Calculated properties

Q: What does r²SCAN give for a neutral P vacancy in Ba5SbP2 (Fmmm) (32-atom cell)?
A: The density of states within about 0.4 eV of the Fermi level is 0.637 states/eV per atom.

Q: What does TM give for Al₂MgZn₂ (No. 139) (remark: doubtful: the cell isn't fully relaxed)?
A: The density of states within about 0.4 eV of the Fermi level is 0.299 states/eV per atom.

Q: What does HSEsol give for an antimony dopant on a tellurium site (site 3 of 3) in Hf₄S₅Te₃ (No. 6) (substituted fraction x = 1/6)?
A: The density of states within about 0.4 eV of the Fermi level is 0.098 states/eV per atom.

Task: estimate the LDA result for the neutral tin vacancy (site 1 of 3) in Si₃Sn (No. 6) (periodic cell with 24 atoms).
Answer: density of states within about 0.4 eV of the Fermi level 0.172 states/eV per atom

Q: What does optB86b-vdW give for Cr₂Se₃ (No. 163)?
A: The density of states within about 0.4 eV of the Fermi level is 0.355 states/eV per atom and the largest spin moment on one atom is 3.042 μB.
In experiments on Cr2Se3 (R-3), the ordered moment is 2.6 μB (for Cr, 6.5 K, quoted from the magnetic structure study of Adachi et al.).

Q: What does r2SCAN-L give for SiTa₂ (No. 140)?
A: The density of states within about 0.4 eV of the Fermi level is 0.579 states/eV per atom.

Q: What does r²SCAN give for Au substituting for Ni in Co2Pt3Ni (P4/mmm) (12.5% Au)?
A: The density of states within about 0.4 eV of the Fermi level is 0.898 states/eV per atom, the spin polarisation near the Fermi level is -60.81 %, the net spin moment of the cell is 47.87 μB and the largest spin moment on one atom is 2.145 μB.

Task: estimate the PBEsol result for Au substituting for Bi in Pd3Bi3Sb (R-3) (1 in 12).
Answer: density of states within about 0.4 eV of the Fermi level 0.461 states/eV per atom

Task: estimate the r²SCAN result for neutral interstitial helium in Mo₃NbTa₄ (No. 47) (periodic cell with 32 atoms).
Answer: density of states within about 0.4 eV of the Fermi level 0.825 states/eV per atom

Task: estimate the HSE06 result for paolovite (Pd₂Sn).
Answer: density of states within about 0.4 eV of the Fermi level 0.263 states/eV per atom

Task: estimate the PBEsol result for GaMg₃Pd (No. 59).
Answer: density of states within about 0.4 eV of the Fermi level 0.355 states/eV per atom

Task: estimate the PBEsol result for Hg substituting for Au in Ba2Pd4AuGe3 (P-4m2) (1 in 4).
Answer: density of states within about 0.4 eV of the Fermi level 0.529 states/eV per atom

Task: estimate the r²SCAN result for NiSi (No. 59).
Answer: density of states within about 0.4 eV of the Fermi level 0.259 states/eV per atom, shear modulus (Hill average) 83.42 GPa, Young's modulus (Hill average) 217.6 GPa, Poisson's ratio (Hill average) 0.304, longitudinal speed of sound in a polycrystal 6.825 km/s and transverse speed of sound in a polycrystal 3.619 km/s
As measured, NiSi (Pnma) has a Young's modulus of 132 GPa (average in polycrystalline thin film).

Task: estimate the r²SCAN result for a carbon dopant on a sulfur site in 1T-NbS₂ (No. 164) (x_C = 2.78%) (remark: doubtful: the cells may differ in a second way, such as a distortion that only some of them made, so their differences needn't come from the stated change).
Answer: density of states within about 0.4 eV of the Fermi level 0.454 states/eV per atom

Q: What does rev-vdW-DF2 give for Li substituting for Al in MoSi2-type Au2Al (I4/mmm) (1 in 9)?
A: The density of states within about 0.4 eV of the Fermi level is 0.242 states/eV per atom.

Task: estimate the r²SCAN result for a palladium dopant on a platinum site in As₂Ba₆Pt (No. 2) (substituted fraction x = 1/4).
Answer: density of states within about 0.4 eV of the Fermi level 0.645 states/eV per atom

Task: estimate the HSE06 result for Ga₃Pd₂RhY₃ (No. 189).
Answer: density of states within about 0.4 eV of the Fermi level 0.558 states/eV per atom

Task: estimate the LDA result for AgAu₂Sn₄ (No. 166).
Answer: density of states within about 0.4 eV of the Fermi level 0.411 states/eV per atom

Task: estimate the r2SCAN+rVV10 result for a rhenium dopant on a nickel site in tetrataenite (FeNi) (x_Re = 12.5%) (remark: doubtful).
Answer: density of states within about 0.4 eV of the Fermi level 0.671 states/eV per atom, spin polarisation near the Fermi level -34.69 %, net spin moment of the cell 24.25 μB and largest spin moment on one atom 2.765 μB

Q: What does r2SCAN+SOC give for TaRhNiZn (I-4m2) (remark: doubtful: the average over energy may be far from the value at the Fermi level itself, and can even change the other way)?
A: The density of states within about 0.4 eV of the Fermi level is 0.556 states/eV per atom.

Q: What does PBEsol give for a cadmium dopant on a magnesium site in Mg₂Rh (No. 140) (substituted fraction x = 1/16)?
A: The density of states within about 0.4 eV of the Fermi level is 0.450 states/eV per atom.

Task: estimate the TM result for the neutral nitrogen vacancy (site 2 of 5) in C₃N₅Ta₃W₅ (No. 6) (periodic cell with 32 atoms).
Answer: density of states within about 0.4 eV of the Fermi level 0.418 states/eV per atom

Task: estimate the r2SCAN+rVV10 result for an arsenic dopant on a selenium site (next to 1 Nb and 2 Ti) in a sheet of Nb₂Se₆Ti (substituted fraction x = 1/18).
Answer: density of states within about 0.4 eV of the Fermi level 0.452 states/eV per atom

Q: What does HSE06 give for the neutral oxygen vacancy in OSc₃Sn (No. 221) (periodic cell with 35 atoms)?
A: The density of states within about 0.4 eV of the Fermi level is 0.723 states/eV per atom.

Task: estimate the r²SCAN result for the neutral copper vacancy in CuRh (No. 129) (periodic cell with 32 atoms).
Answer: density of states within about 0.4 eV of the Fermi level 0.978 states/eV per atom

Q: What does r²SCAN give for a neutral Al-on-Co antisite in RuCoAl (F-43m) (24-atom cell)?
A: The density of states within about 0.4 eV of the Fermi level is 0.596 states/eV per atom, the spin polarisation near the Fermi level is -36.02 %, the net spin moment of the cell is 18.86 μB and the largest spin moment on one atom is 2.050 μB.

Q: What does PBEsol give for a nitrogen dopant on an oxygen site (next to 1 Mn) in MnO₈RuSr₄ (No. 65) (substituted fraction x = 1/16) (remark: not the ground state)?
A: The density of states within about 0.4 eV of the Fermi level is 0.353 states/eV per atom, the net spin moment of the cell is 10.89 μB and the largest spin moment on one atom is 2.451 μB.

Q: What does TASK give for a zirconium dopant on a calcium site in Ca₂In₃Rh (No. 166) (substituted fraction x = 1/8)?
A: The density of states within about 0.4 eV of the Fermi level is 0.459 states/eV per atom.

Task: estimate the PBEsol result for a gold dopant on a titanium site in anti-CdI2-type OTi₂ (x_Au = 25%).
Answer: density of states within about 0.4 eV of the Fermi level 0.650 states/eV per atom

Q: What does r²SCAN give for a hafnium dopant on a zirconium site in GeMg₂Rh₄Zr (No. 123) (substituted fraction x = 1/4)?
A: The density of states within about 0.4 eV of the Fermi level is 0.274 states/eV per atom.

Q: What does r²SCAN give for the neutral tantalum vacancy (next to 1 Al, 6 Ta and 7 W) in AlTa₆W₅ (No. 12) (periodic cell with 24 atoms)?
A: The density of states within about 0.4 eV of the Fermi level is 0.744 states/eV per atom.

Task: estimate the r2SCAN+rVV10 result for a silver dopant on a copper site in Au₂CuSr (No. 166) (substituted fraction x = 1/8).
Answer: density of states within about 0.4 eV of the Fermi level 0.267 states/eV per atom